zincblende Si0.5Ge0.5 (uniaxially strained by +2.25% along [110]) was studied in WC (remark: without LO-TO splitting), where its top optical phonon equals 408 cm⁻¹. Measurements on Si0.5Ge0.5 (diamond-type random alloy, Fd-3m) find a highest zone-centre phonon of 490 cm⁻¹ (film, 300 K, Raman scattering). Within PET-OMat-S (machine-learned potential), the lead germanide Pb3Ge5 [Amm2] (+1.5% (010) biaxial strain) (remark: doubtful: it relaxed to a cell whose proportions differ from the given one's by over 8%; without LO-TO splitting) is found to have a top optical phonon of 243 cm⁻¹.